Simulation summary

Experimentally, WS2 (monolayer, P63/mmc) has an optical gap of 2.0 eV (monolayer, film, photoluminescence). We ran HSE on a two-dimensional (2D) nanosheet of WS₂ (P6₃/mmc) (2 layers) and found that its computed band gap is 1.91 eV.

When Lu₅Sc₃Te (P-62m) is calculated with WC, the computed band gap is 0.00 eV.

When a (0 0 1) slab of pyrite FeS₂ (10.7 Å film) is calculated with PW91 (remark: doubtful), the computed band gap is 0.68 eV.

When Li4AgCuSb2 (R3m) is calculated with PBE0+D3(BJ)-ATM, the computed band gap is 1.49 eV.

Experimentally, bulk GeTe (R3m) has an optical gap of 0.8 eV (crystalline, approximate absorption edge, probably Burstein-shifted above the true gap). We ran RPBE on a (11-20) slab of α-GeTe (4.2 Å film) and found that its computed band gap is 0.80 eV.

When a two-dimensional (2D) nanosheet of ordered SnSe₁.₂₅S₀.₇₅ (Cm) (2 layers) is calculated with HSE06@PBE, the computed band gap is 1.46 eV.

When MgBe₂B₂O₆ (Pnnm) is calculated with HSE06@PBE, the computed band gap is 8.14 eV.

We ran GGA-PBE on a (1 0 0) slab of PdPtSi₂ (Pmn2₁) (3.6 Å film) and found that its computed band gap is 0.00 eV.

When the (001) surface of Hf2Au (I4/mmm) (5.9 Å film) is calculated with GGA-PBE, the computed band gap is 0.00 eV.

We ran HSE06@PBE on a (0 1 0) slab of ordered Ga₁.₅Al₀.₅NP (Cm) (8.8 Å film) and found that its computed band gap is 2.30 eV.

When a (1 0 0) slab of ordered Ge₀.₂₅Si₀.₇₅ (Pmn2₁) (5.9 Å film, hydrogen-capped) is calculated with HSE06@PBE, the computed band gap is 2.85 eV.

When ordered AlP₀.₃₇₅As₀.₂₅Sb₀.₃₇₅ (Pm) is calculated with GGA-PBEsol, the computed band gap is 0.57 eV.

As measured, CdAl2S4 (tetragonal, I-4) has a band gap of 4.2 eV (approximate). We ran HSE on spinel CdAl₂S₄ and found that its computed band gap is 3.53 eV.

When ordered MgTe₀.₅Se₀.₅ (P-4m2) is calculated with HSE06@PBE, the computed band gap is 2.70 eV.

When NaHS (P2₁/m) is calculated with DFT-LDA, the computed band gap is 3.18 eV.

When a (0 1 0) slab of SrSnS₃ (Pnma) (7.7 Å film) is calculated with HSE06@PBE, the computed band gap is 1.92 eV.